Task: estimate the r2SCAN+U result for orthorhombic DyCrO$_3$.
Answer: shear modulus 107 GPa and Young's modulus 274 GPa

Task: estimate the hybrid DFT (HSE06) result for Ag$_4$TeSe$_2$ (P1).
Answer: theoretical E$_g$ (direct) 1.03 eV

Measurements on Cu2CdSnTe4 (I-42m) find a density of 6.127 g/cm³ (stannite, 300 K, X-ray).
Q: What does HSE06+D3 give for Cu$_2$CdSnTe$_4$ (I$\bar{4}$2m)?
A: The theoretical E$_g$ (direct) is 0.88 eV, the theoretical E$_g$ (with SOC) is 0.62 eV, the ρ is 6.25 g/cc and the E$_{hull}$ (compound itself excluded from the hull) is -1 meV per atom.

As measured, Sr(N3)2 (Fddd) has a bulk modulus of 26 GPa.
Task: estimate the DFT (r2SCAN) result for Sr(N$_3$)$_2$ (Fddd).
Answer: incompressibility 42 GPa

Q: What does r2SCANh give for Ba$_2$AgO$_3$ (Immm)?
A: The E$_f$ is -2.01 eV atom⁻¹.

Q: What does r2SCAN+DMFT at 600 K with a fixed double counting, paramagnetic give for Y$_3$Co$_4$ (Immm) (double counting: fixed, kelvin: 600)?
A: The PM-state E$_{gap}$ (DMFT) is 0.0 eV.

Task: estimate the DFT (r2SCAN) result for Cr$_2$Th$_3$N$_6$ (I4/mmm).
Answer: ρ 10.15 g/cc, E$_{hull}$ (compound itself excluded from the hull) 9 meV per atom, E$_{coh}$ 6.35 eV atom⁻¹ and DOS at the Fermi level 0.24 per eV per atom

Task: estimate the r2SCAN+U result for Ti4FeBiPb4O15 (#35).
Answer: largest atomic magnetic moment 3.77 Bohr magnetons, magnetisation μ$_{0M}$ 0.00 T and energy of the lowest non-ferromagnetic order relative to the ferromagnetic state -19 meV per magnetic atom

Task: estimate the PBEsol+DMFT at 600 K with a fixed double counting, paramagnetic result for Ti3CS (Cmcm).
Answer: PM-state E$_{gap}$ (DMFT) 0.0 eV, m*/m$_{band}$ (DMFT) 1.16, DMFT Sommerfeld coefficient C$_{el}$/T per formula unit 6.5 mJ/(mol K²), largest instantaneous local magnetic moment along one axis from DMFT 1.61 Bohr magnetons and maximum persistent local magnetic moment along one axis in the paramagnetic state (DMFT) 0.09 Bohr magnetons

Q: What does hybrid DFT (HSE06) give for YMn2O5 (#55)?
A: The E$_f$ is -2.48 eV atom⁻¹.

Q: What does r2SCAN+rVV10 give for the (100) CaPtSb surface (Pnma)?
A: The work function is 2.49 eV.

Task: estimate the hybrid DFT (HSE06) result for SnVO4 (Cmmm).
Answer: atomic volume 10.8 Å^3/atom

Task: estimate the DFT (r2SCAN) result for Ba$_4$Nb$_2$O$_9$ (P6$_3$/m).
Answer: theoretical band gap 4.12 eV

Q: What does DFT (r2SCAN) give for Ca$_2$PdSi (Amm2)?
A: The E$_f$ is -0.66 eV atom⁻¹.

Q: What does DFT (r2SCAN) give for the (001) anti-Ruddlesden-Popper Sr$_4$Sb$_2$O surface?
A: The surface energy is 0.42 J m⁻².

Q: What does hybrid DFT (HSE06) give for Ba2WO5 (P1)?
A: The magnetic moment per atom is 0.00 μB/atom.

Q: What does DFT (r2SCAN) give for Ti$_2$TcCo (Fm$\bar{3}$m)?
A: The ρ is 7.54 g/cc, the E$_{hull}$ (compound itself excluded from the hull) is -38 meV per atom, the E$_{coh}$ is 5.60 eV atom⁻¹ and the DOS at the Fermi level is 0.32 per eV per atom.

Q: What does r2SCAN+rVV10 give for Mn2Se3 (C2/m)?
A: The magnetic moment per atom is 1.60 μB/atom.

Experimentally, MnFe2O4 (Fd-3m) has a volume of 10.96 Å³/atom (diffraction).
Task: estimate the r2SCAN+U result for spinel MnFe2O4 (Fd-3m).
Answer: atomic volume 11.1 Å^3/atom

Task: estimate the DFT (r2SCAN) result for PbMg$_2$F$_6$ (P$\bar{3}$1m).
Answer: incompressibility 75 GPa

Task: estimate the diffusion Monte Carlo on cohesion (with LDA's fixed nodes, against r2SCAN) result for α-PbO2-type MgH$_2$.
Answer: ΔE$_{coh}$ (DMC − DFT) -0.03 eV atom⁻¹

Q: What does DFT (r2SCAN) give for Mg$_2$Rh$_5$GeB$_2$ (P4/mbm)?
A: The E$_f$ is -0.68 eV atom⁻¹.

Task: estimate the r2SCAN+U result for CoTmO3 (#62).
Answer: incompressibility 231 GPa

Q: What does DFT (r2SCAN) give for Gd$_6$NiTe$_2$ (P$\bar{6}$2m)?
A: The largest atomic magnetic moment is 7.48 Bohr magnetons, the magnetisation μ$_{0M}$ is 2.25 T, the unsigned degree of spin polarisation at E$_F$ is 12 % and the energy of the lowest non-ferromagnetic order relative to the ferromagnetic state is 31 meV per magnetic atom.